Simulation summary

Task: estimate the DD-r2SCANH result for CaAlBO4 (space group Pnma).
Answer: calculated band gap 8.79 eV

Q: What does DFT (r2SCAN) give for Zr5TiNi3 (space group Fmmm, #69)?
A: The calculated band gap is 0.00 eV.

Task: estimate the DFT (PBE) result for NaAg3O2 (space group Ibam).
Answer: calculated band gap 0.69 eV

Q: What does hybrid DFT (HSE06) give for BiSiTe3 (space group R-3, #148)?
A: The calculated band gap is 1.24 eV.
In experiments on BiSiTe3 (R-3), the band gap is 0.25 eV (infrared absorption edge).

Task: estimate the DFT (r2SCAN) result for NaBa2InO2(O2)2 (space group C2, #5).
Answer: calculated band gap 2.65 eV

Task: estimate the r2SCAN+rVV10 result for double perovskite cesium silver indium bromide (space group Fm-3m, #225).
Answer: calculated band gap 0.69 eV
When it is measured, the optical gap is 2.36 eV (powder, diffuse reflectance).

Task: estimate the DFT (r2SCAN) result for CaCdSn (space group F-43m, #216).
Answer: calculated band gap 0.73 eV

Task: estimate the hybrid DFT (HSE06) result for barium zinc fluoride (space group Cmc2_1, #36).
Answer: calculated band gap 7.03 eV

Task: estimate the DFT (PBE) result for bismuth oxide fluoride (space group I4/m, #87).
Answer: calculated band gap 2.61 eV
Experimentally, BiOF (P4/nmm) has a band gap of 3.4 eV.

Task: estimate the hybrid DFT (HSE06) result for lithium chromate (space group Cmcm, #63).
Answer: calculated band gap 3.88 eV

Q: What does hybrid DFT (HSE06) give for Na3LuSb2 (space group Pn-3m, #224)?
A: The calculated band gap is 1.47 eV.

Q: What does DFT (r2SCAN) give for MgHfS3 (space group Fddd, #70)?
A: The calculated band gap is 1.92 eV.